Calculated properties

Q: What does PBEsol+DMFT at 600 K give for TiSI (space group #59) (double counting: following, kelvin: 600)?
A: The magnetic ions' share of the states at the poorer edge of the gap by DMFT, taken as 0 if there is no gap or a wide band sets it is 0.0 %.

Task: estimate the HSE06 result for β-lead(II) oxide (space group #57).
Answer: calculated band gap 2.9 eV
In the lab, it shows a band gap of 2.7 eV (orthorhombic, indirect).

Q: What does PBE give for KLiCrO₄ (space group #173)?
A: The volume is 16 Å³/atom.
In the lab, KLiCrO4 (Pna21) shows a volume of 15.01 Å³/atom (diffraction).

Task: estimate the derived from r2SCAN and from AFQMC on cohesion (with the RPA's size correction) result for cubic gallium nitride.
Answer: cohesive energy by AFQMC per volume 0.402 eV/Å³